crystal & symmetry & case & lab value & functional & remark & result \\
\hline
NaHgSe & C2/m & - & - & MACE-MPA-0 (machine-learned potential) & doubtful: it relaxed to a cell whose proportions differ from the given one's by over 8% & average volume per atom 32 Å^3/atom \\
Au3 Mg4 & I4/mmm & ε$_{biax}$ = +2.4% in the (110) plane & - & DFT-r2SCAN & - & theoretical E$_g$ 0.0 eV \\
C6H6In2F2Se4 & P-1 & at 1 GPa & - & r²SCANh & - & theoretical E$_g$ 3.7 eV \\
Cd1 Eu2 In6 & P$\bar{3}$m1 & - & - & WC & - & near-Fermi-level density of states (DOS, window half-width ≈ 0.2 eV) 0.878 states/eV per atom; electron spin polarization in an energy window around E$_F$ 48.05 %; largest local magnetic moment (spin contribution) 6.763 μ_B \\
Au1 Cl6 Cu1 K2 & I4/mmm & - & - & DFT-HSE06 & - & enthalpy of formation -1.1 eV/atom \\
C4 Ge3 Si3 & R3m & P = 1 GPa & - & rev-vdW-DF2 & - & theoretical E$_g$ 0.0 eV \\
CClF3 & Cmc21 & at 1.5 GPa & - & HSE06+D3 & - & cell parameter along the c axis 4.566 angstrom; theoretical density 2.374 g cm⁻³; average nearest-neighbor distance 1.412 angstrom \\
Al1 As3 In3 N1 & P3m1 & ε$_{biax}$ = +1.2% in the (0001) plane & - & PET-OMat-S (machine-learned potential) & - & average volume per atom 25 Å^3/atom \\
trilead tetraoxide & Pbam & - & Pb3O4 (P42/mbc): volume 18.20 Å³/atom (293 K, diffraction) & optB88-vdW & - & average volume per atom 18 Å^3/atom \\
C1 Fe1 Y2 & Immm & ε$_{biax}$ = -0.5% in the (001) plane & - & DFT-PBEsol & - & longest Fe–neighbour distance in the first coordination sphere 1.807 angstrom; strain perpendicular to the (001) plane 0.578 % \\
Al1 Ga3 In1 Sb5 & Cm & - & - & PET-MAD-S 1.6 (machine-learned potential) & - & G$_H$ 25.66 GPa; Hill-averaged Young's modulus 65.08 GPa; Poisson's ratio (Voigt–Reuss–Hill average) 0.268; empirical Vickers hardness estimate 3.875 GPa; v$_L$ (polycrystal) 3.918 km s⁻¹; S-wave velocity of the polycrystalline material 2.206 km s⁻¹ \\
BaRh3Zn2 & P6/mmm & -2.4% biaxial strain in the (0001) plane & - & DFT-PBEsol & - & theoretical E$_g$ 0.0 eV \\
Ge4 S1 Se6 Te1 & P3m1 & using the Pt$_4$SSe$_6$Te cell parameters & - & DFT (LDA) & - & theoretical E$_g$ 0.0 eV \\
MnPdSeS3 & Cm & on the lattice of MnNiSeS3 & - & r²SCAN+rVV10 & - & net magnetization 0.5 Bohr magnetons per atom \\
Cd6 La1 Sc1 & P4/mmm & - & - & DFT-PBEsol & - & near-Fermi-level density of states (DOS, window half-width ≈ 0.2 eV) 0.392 states/eV per atom \\
Ga1 In5 Te8 & I$\bar{4}$ & P = 1 GPa & - & DFT-PBEsol & - & theoretical E$_g$ 0.0 eV \\